Q: What does PBE give for Ba2YZn4O8 [Cmmm, No. 65]?
A: The volume is 14.4 Å^3/atom.

Task: estimate the PET-OMat-S (machine-learned potential) result for PNbSe4 [Cmmm, No. 65].
Answer: E_f -0.17 eV/atom

Q: What does r2SCAN+D3(BJ) give for HgS [P63mc] (started as P63mc (form 1))?
A: The E_f is -0.23 eV/atom.
Experimentally, HgS (cinnabar, P3121) has a formation enthalpy of -0.301 eV/atom (298 K).

Q: What does MACE-MPA-0 (machine-learned potential) give for Eu2MgO3 [Immm] (-2.4% biaxial strain in the (010) plane)?
A: The elastic strain energy is 12.64 meV/atom and the average in-plane stress (tensile positive) is -6.363 GPa.

Task: estimate the PBE+D3(BJ) result for WNbS2Se2 [P3m1, No. 156] (+3% biaxial strain in the (0001) plane).
Answer: volume 20.2 Å^3/atom

Task: estimate the PBE0@PBE result for TlReS4 [I41/amd, No. 141].
Answer: calculated VBM–CBM gap 2.20 eV

Task: estimate the PBEsol result for Cd4SeS3 [Pm-3m].
Answer: volume 20.3 Å^3/atom

Task: estimate the PBE result for InBeP [P4/nmm, No. 129].
Answer: volume 18.2 Å^3/atom

Q: What does WC give for Si3Ge2Sn [P3m1, No. 156]?
A: The E_f is 0.08 eV/atom.

Task: estimate the PW91 result for CoNi3Cu8 [Pm-3m].
Answer: DOS within ~0.4 eV of E_F 0.877 states/eV per atom, DOS spin polarization near E_F -25.02 % and maximum local spin moment 1.621 μB

Q: What does optB86b-vdW+U give for RbNiP3O9 [R3, No. 146] (on the lattice of KNiP3O9)?
A: The magnetization M is 0.14 μB/atom.

Q: What does WC give for NbMo2 [P-3m1, No. 164]?
A: The DOS within ~0.2 eV of E_F is 0.546 states/eV per atom.

Q: What does WC give for Pt2AuAg [C2/m, No. 12] (+3.38% shear strain between [100] and [010])?
A: The DOS within ~0.2 eV of E_F is 0.480 states/eV per atom.

Task: estimate the rSCAN result for C3Si [P-4m2, No. 115].
Answer: calculated E_g^dir 2.181 eV

Q: What does SevenNet-0 (machine-learned potential) give for BaPbHf2O6 [P4/mmm]?
A: The lowest q = 0 optical phonon frequency ν_opt (minus sign if imaginary) is -85.78 cm^-1.

Task: estimate the PBEsol result for argutite (GeO2).
Answer: CBM effective mass 0.23 m_e

Q: What does PBE give for MnFe2Pt9 [P4/mmm, No. 123]?
A: The E_f is -0.24 eV/atom.

Q: What does rev-vdW-DF2 give for SeBr [Aea2] (at 8 GPa)?
A: The volume is 22.4 Å^3/atom.
Experimentally, SeBr (Aea2) at ambient pressure has a volume of 31.48 Å³/atom (diffraction).

Q: What does LDA give for ordered NiP0.5As0.5 [Amm2, No. 38] (+4.5% uniaxial strain along [010], other dimensions held)?
A: The calculated VBM–CBM gap is 0.00 eV.

Q: What does SevenNet-0 (machine-learned potential) give for BaCaTi2O6 [I-42m, No. 121]?
A: The lowest q = 0 optical phonon frequency ν_opt (minus sign if imaginary) is -168.7 cm^-1.

Task: estimate the PBEsol result for YAlN2 [P3m1, No. 156].
Answer: isotropic shear modulus μ (Hill approximation) 40.59 GPa, aggregate Young's modulus Y (VRH) 111.0 GPa, single-crystal elastic constant C11 205.2 GPa, single-crystal elastic constant C12 90.45 GPa and single-crystal elastic constant C13 117.1 GPa

Task: estimate the PW91 result for NbW [Cmmm, No. 65].
Answer: DOS within ~0.2 eV of E_F 0.641 states/eV per atom and Fermi velocity averaged over the Fermi surface 7.350 10⁵ m/s

Task: estimate the PET-MAD-S 1.6+D3(BJ) (machine-learned potential) result for BiTaF8 [Cmmm, No. 65].
Answer: volume 13.2 Å^3/atom

Q: What does PBE give for SrCo2P2 [I4/mmm, No. 139] (remark: doubtful: it includes the strain energy of another functional's geometry)?
A: The E_f is -0.82 eV/atom.